DFT results

Sr2P (R-3m) | r2SCAN meta-GGA (remark: the magnetic order is undecided) | maximum magnetic moment on an individual atom 0.07 μB | μ$_{0M}$ 0.07 T | absolute DOS spin polarization at E$_{F}$ 30 %
rhombohedral Cs$_{2}$La$_{2}$S$_{3}$ (R$\bar{3}$m) | rev-vdW-DF2 | maximum magnetic moment on an individual atom 0.07 μB | μ$_{0M}$ 0.01 T | absolute DOS spin polarization at E$_{F}$ 10 %
orthorhombic Lu$_{2}$MnMo$_{2}$O$_{12}$ (Pbcn) | r2SCAN meta-GGA (remark: the magnetic order is undecided) | maximum magnetic moment on an individual atom 0.74 μB | μ$_{0M}$ 0.04 T | FM stabilisation energy against the most favourable competing order 0.0 meV per magnetic atom
Y6Mg22Zr (R3m) | r2SCAN meta-GGA (remark: the magnetic order is undecided) | maximum magnetic moment on an individual atom 0.51 μB | μ$_{0M}$ 0.03 T | absolute DOS spin polarization at E$_{F}$ 0.00 %
triclinic FeTi$_{2}$VO$_{6}$ (P1) | r²SCAN+U | maximum magnetic moment on an individual atom 3.38 μB | μ$_{0M}$ 0.00 T | FM stabilisation energy against the most favourable competing order -60 meV per magnetic atom
trigonal MgFeIr$_{3}$Be (P3m1) | r2SCAN meta-GGA | maximum magnetic moment on an individual atom 3.24 μB | μ$_{0M}$ 0.00 T | absolute DOS spin polarization at E$_{F}$ 0.00 % | FM stabilisation energy against the most favourable competing order -105 meV per magnetic atom
trigonal GaCr$_{8}$Te$_{16}$ (P3m1) | r²SCAN+rVV10 (remark: the magnetic order is undecided) | maximum magnetic moment on an individual atom 3.25 μB | μ$_{0M}$ 0.00 T | absolute DOS spin polarization at E$_{F}$ 0.00 % | FM stabilisation energy against the most favourable competing order -3 meV per magnetic atom
MnPtGe (P-62m) | r2SCAN meta-GGA (remark: the magnetic order is undecided) | maximum magnetic moment on an individual atom 3.97 μB | μ$_{0M}$ 0.00 T | absolute DOS spin polarization at E$_{F}$ 0.00 % | FM stabilisation energy against the most favourable competing order -2 meV per magnetic atom; vs lab value: MnPtGe (P-62c): saturation moment per atom = 1.1 μB (powder, 1.8 K, SQUID magnetometry)
cubic Ti$_{3}$SbN (Pm$\bar{3}$m) | r2SCAN meta-GGA | maximum magnetic moment on an individual atom 0.57 μB | μ$_{0M}$ 0.46 T | absolute DOS spin polarization at E$_{F}$ 7 % | FM stabilisation energy against the most favourable competing order 22.4 meV per magnetic atom
Pu4MnFe3Si4 (P-42m) | r2SCAN meta-GGA | maximum magnetic moment on an individual atom 4.95 μB | μ$_{0M}$ 1.72 T | absolute DOS spin polarization at E$_{F}$ 48 % | FM stabilisation energy against the most favourable competing order 13 meV per magnetic atom
CuIn2Al2F15 (P-1) | r²SCAN+rVV10 | maximum magnetic moment on an individual atom 1.17 μB | μ$_{0M}$ 0.00 T | FM stabilisation energy against the most favourable competing order -122 meV per magnetic atom
hexagonal LaGd$_{3}$ (P6$_{3}$/mmc) | r²SCAN+rVV10 | maximum magnetic moment on an individual atom 7.61 μB | μ$_{0M}$ 2.07 T | absolute DOS spin polarization at E$_{F}$ 21 % | FM stabilisation energy against the most favourable competing order 9 meV per magnetic atom
brownmillerite Sr$_{2}$MnAlO$_{5}$ | SCAN | maximum magnetic moment on an individual atom 3.13 μB | μ$_{0M}$ 0.00 T | FM stabilisation energy against the most favourable competing order -64 meV per magnetic atom
VCoPo (F-43m) | r2SCAN meta-GGA | maximum magnetic moment on an individual atom 2.51 μB | μ$_{0M}$ 0.41 T | absolute DOS spin polarization at E$_{F}$ 100 %
orthorhombic LuPuO$_{4}$ (Fddd) | r2SCAN meta-GGA | maximum magnetic moment on an individual atom 2.85 μB | μ$_{0M}$ 0.48 T | FM stabilisation energy against the most favourable competing order 7 meV per magnetic atom
triclinic MoZn$_{4}$In$_{7}$Sn$_{4}$Sb$_{15}$Cl (P1) | r²SCAN+rVV10 | maximum magnetic moment on an individual atom 1.97 μB | μ$_{0M}$ 0.00 T | FM stabilisation energy against the most favourable competing order -1.6 meV per magnetic atom
orthorhombic La$_{2}$Si$_{3}$ (Cmcm) | r2SCAN meta-GGA (remark: the magnetic order is undecided) | maximum magnetic moment on an individual atom 0.07 μB | μ$_{0M}$ 0.02 T | absolute DOS spin polarization at E$_{F}$ 25 % | FM stabilisation energy against the most favourable competing order 3 meV per magnetic atom
LiGdZn14Ge16As24P8 (P1) | r2SCAN meta-GGA (remark: the magnetic order is undecided) | maximum magnetic moment on an individual atom 6.99 μB | μ$_{0M}$ 0.06 T | FM stabilisation energy against the most favourable competing order 0.0 meV per magnetic atom
Mn2Co2Ni2SnGe (Pmmm) | r2SCAN meta-GGA | maximum magnetic moment on an individual atom 3.70 μB | μ$_{0M}$ 1.24 T | absolute DOS spin polarization at E$_{F}$ 22 % | FM stabilisation energy against the most favourable competing order 137 meV per magnetic atom
triclinic Ag$_{7}$Ga$_{8}$RuTe$_{4}$S$_{12}$ (P1) | r2SCAN meta-GGA | maximum magnetic moment on an individual atom 1.87 μB | μ$_{0M}$ 0.00 T | FM stabilisation energy against the most favourable competing order -27 meV per magnetic atom
monoclinic Cr$_{3}$Nb$_{9}$S$_{16}$ (P2$_{1}$) | r2SCAN meta-GGA (remark: the magnetic order is undecided) | maximum magnetic moment on an individual atom 3.36 μB | μ$_{0M}$ 0.00 T | FM stabilisation energy against the most favourable competing order -30 meV per magnetic atom
tetragonal SrY$_{2}$Sc$_{2}$Si$_{2}$S (P4/mmm) | r2SCAN meta-GGA (remark: the magnetic order is undecided) | maximum magnetic moment on an individual atom 0.22 μB | μ$_{0M}$ 0.07 T | absolute DOS spin polarization at E$_{F}$ 51 % | FM stabilisation energy against the most favourable competing order 2.9 meV per magnetic atom
monoclinic Bi$_{31}$MoAs$_{16}$S$_{31}$Cl (Pm) | r²SCAN+rVV10 (remark: the magnetic order is undecided) | maximum magnetic moment on an individual atom 2.43 μB | μ$_{0M}$ 0.02 T | FM stabilisation energy against the most favourable competing order -1 meV per magnetic atom
cubic PaCo$_{2}$Zn (Fm$\bar{3}$m) | r2SCAN meta-GGA | maximum magnetic moment on an individual atom 1.06 μB | μ$_{0M}$ 0.23 T | absolute DOS spin polarization at E$_{F}$ 30 % | FM stabilisation energy against the most favourable competing order 55 meV per magnetic atom
V3Mn4Al (Im-3m) | r2SCAN meta-GGA | maximum magnetic moment on an individual atom 2.95 μB | μ$_{0M}$ 0.43 T | absolute DOS spin polarization at E$_{F}$ 91 %
orthorhombic CrRe$_{3}$N$_{2}$ (Amm2) | r2SCAN meta-GGA | maximum magnetic moment on an individual atom 2.71 μB | μ$_{0M}$ 0.00 T | absolute DOS spin polarization at E$_{F}$ 0.00 % | FM stabilisation energy against the most favourable competing order -528 meV per magnetic atom
tetragonal Fe$_{3}$Ni$_{4}$Al (I4/mmm) | r2SCAN meta-GGA | maximum magnetic moment on an individual atom 3.05 μB | μ$_{0M}$ 1.40 T | absolute DOS spin polarization at E$_{F}$ 50 % | FM stabilisation energy against the most favourable competing order 79 meV per magnetic atom
hexagonal Fe$_{6}$AlGe (P$\bar{6}$m2) | r2SCAN meta-GGA | maximum magnetic moment on an individual atom 2.65 μB | μ$_{0M}$ 1.80 T | absolute DOS spin polarization at E$_{F}$ 25 % | FM stabilisation energy against the most favourable competing order 58 meV per magnetic atom
tetragonal Cu(NO$_{3}$)$_{2}$ (copper(II) nitrate) (P4$_{1}$2$_{1}$2) | r²SCAN+U+rVV10 (remark: the magnetic order is undecided) | maximum magnetic moment on an individual atom 0.65 μB | μ$_{0M}$ 0.09 T | FM stabilisation energy against the most favourable competing order 0.0 meV per magnetic atom
hexagonal Ca$_{6}$MnN$_{5}$ (P6$_{3}$/mcm) | r2SCAN meta-GGA | maximum magnetic moment on an individual atom 1.63 μB | μ$_{0M}$ 0.00 T | FM stabilisation energy against the most favourable competing order -3 meV per magnetic atom
tetragonal CaFe$_{4}$P$_{2}$ (P4$_{2}$/mnm) | r2SCAN meta-GGA | maximum magnetic moment on an individual atom 2.72 μB | μ$_{0M}$ 1.25 T | absolute DOS spin polarization at E$_{F}$ 0.00 % | FM stabilisation energy against the most favourable competing order 12 meV per magnetic atom
hexagonal YCo (P6$_{3}$/mmc) | r2SCAN meta-GGA | maximum magnetic moment on an individual atom 1.60 μB | μ$_{0M}$ 0.00 T | absolute DOS spin polarization at E$_{F}$ 0.00 % | FM stabilisation energy against the most favourable competing order -34 meV per magnetic atom; vs lab value: YCo (amorphous): saturation moment per atom = 0.3 μB (film, 4.2 K)